DFT results

With WC, we obtain for Mn [I4/mmm] (at 6 GPa) a mean density of states in a window of roughly ±0.2 eV centred on E$_F$ of 1.392 states/eV per atom and a mean Fermi velocity ⟨v$_F$⟩ of 4.255 10⁵ m/s.

Calculations on Al$_3$ScN$_4$ [P$\bar{4}$3m, no. 215] (ε_[110] = +1.6%, uniaxial) with B3LYP yield a calculated E$_g$ (direct) of 5.386 eV.

Calculations on Hf$_2$TiVO$_8$ [P2, no. 3] with r²SCAN yield a net magnetic moment μ of 0.08 μB per atom.

With PET-OMat-S (machine-learned potential), we obtain for LiBeAs [P4/nmm, no. 129] (ε_[100] = -1%, uniaxial) a volume of 14.4 Å^3/atom. Experiment gives unstrained LiBeAs (P4/nmm) a volume of 14.57 Å³/atom (diffraction).

With SevenNet-0 (machine-learned potential), we obtain for HfTa2C3 [P-3m1] (-1.5% uniaxial strain along [1-100]) a strain energy of 2.402 meV per atom and a uniaxial stress σ (positive in tension) of -4.382 GPa.

With GW (G0W0@PBE), we obtain for bismuth sulfide (Bi$_2$S$_3$) [R$\bar{3}$m, no. 166] (+0.75% (0001) biaxial strain) a calculated band gap E$_g$ of 1.05 eV. Measurements on unstrained Bi2S3 (phase not stated) find a band gap of 1.3 eV (direct, approximate).

With GGA-PBE, we obtain for TiFe$_3$B$_4$ [Cmcm, no. 63] a lattice parameter a of 2.888 angstrom, a lattice constant b of 10.63 angstrom and a unit-cell parameter c of 8.976 angstrom.

Calculations on CuGaTi2S6 [P4/mmm] with GGA-PBE yield a volume of 21.0 Å^3/atom.

Calculations on an atomically thin sheet of TiPBr (uniaxial strain of +3% in the sheet plane, transverse to the shortest primitive vector, no Poisson relaxation) with GGA-PBEsol yield a mean NN distance of 2.482 angstrom, a thickness between the outermost atoms of 5.462 angstrom, a minimum first-shell coordination distance d$_{min}$ of P of 2.431 angstrom and a longest P–X distance (X = first-shell neighbor) of 2.479 angstrom.

Calculations on NaCu$_3$Cr$_2$F$_{12}$ [Cmmm, no. 65] with r²SCAN yield a net magnetic moment μ of 0.22 μB per atom.

With r²SCAN, we obtain for Zn$_3$Se$_2$Te [P$\bar{3}$m1, no. 164] a formation energy of -0.41 eV per atom.

With rSCAN, we obtain for PtPd [Fd$\bar{3}$m, no. 227] (remark: doubtful) a mean density of states in a window of roughly ±0.4 eV centred on E$_F$ of 1.534 states/eV per atom.

With PET-OMAD-S (machine-learned potential), we obtain for HfTa2Nb2C5 [P-1] (C2/m order) a volume of 11.2 Å^3/atom.

With PET-OMat-S (machine-learned potential), we obtain for Bi$_2$RuFeO$_6$ [R3, no. 146] (remark: not the ground state; without LO-TO splitting) an ω$_{max}$(Γ) of 609 cm^-1.

Calculations on Si$_2$GeSn [R3m, no. 160] (+3% biaxial strain in (10$\bar{1}$0), no Poisson relaxation) with PET-MAD-S 1.6 (machine-learned potential) yield a strain energy of 21.54 meV per atom and a mean in-plane stress σ$_∥$ (positive = tensile) of 4.392 GPa.

Calculations on an atomically thin sheet of InGaSe$_2$ with PBE0@PBE (remark: doubtful) yield an electron affinity of 3.89 eV.

With GGA-PBEsol, we obtain for B2 CuZr (ε_[110] = +1.6%, uniaxial) a volume of 16.8 Å^3/atom.

With r²SCAN, we obtain for In$_3$GaN$_3$As [P3m1, no. 156] (+2% (11$\bar{2}$0) biaxial strain) a volume of 17.5 Å^3/atom.

With r²SCAN, we obtain for trigonal Te [P3121] (-1.5% uniaxial strain along [11-20]) a calculated E$_g$ (direct) of 0.470 eV. Experimentally, unstrained Te (hexagonal, P3121) has a band gap of 0.34 eV.

Calculations on H$_2$ZrMoO$_6$ [R$\bar{3}$, no. 148] with r²SCAN yield a hole effective mass m$_h$* harmonically averaged over directions of 0.732 m₀.

Calculations on Ag$_3$Cu$_3$AlSn [Pm, no. 6] (+3.6% biaxial strain in (001), no Poisson relaxation) with MACE-MPA-0 (machine-learned potential) yield a strain energy of 23.16 meV per atom and a mean in-plane stress σ$_∥$ (positive = tensile) of 5.791 GPa.

Calculations on Mg$_4$Ag$_3$Au [Im$\bar{3}$m, no. 229] (-2.25% biaxial strain in (001), no Poisson relaxation) with GGA-PBEsol (remark: doubtful: the k-mesh, or the interpolation on it, may be too coarse) yield a strain energy of 10.47 meV per atom.

Calculations on Ge$_2$Bi$_2$Te$_5$ [Cm, no. 8] with HSE06@PBE (remark: doubtful: the k-points may have missed a band edge, or a crossing of bands) yield a calculated band gap E$_g$ of 0.52 eV.

Calculations on zinc-blende GaP [F-43m] (at 4 GPa) with GGA-PBE yield a calculated E$_g$ (direct) of 1.978 eV. As measured, GaP (F-43m) at ambient pressure has a smallest direct gap of 2.76 eV (300 K).